DFT results

Crystal	Space group	System	Method	Result	lab value
BaSc2FeO6	R-3	+2.25% shear strain between [0001] and [1-100]	DFT (PBEsol)	total magnetic moment per atom 0.20 μB/atom	-
rhombohedral KTmS2	R-3m	-	DFT (r2SCAN)	average volume per atom 25.3 Å^3/atom	volume 24.92 Å³/atom (293 K, diffraction)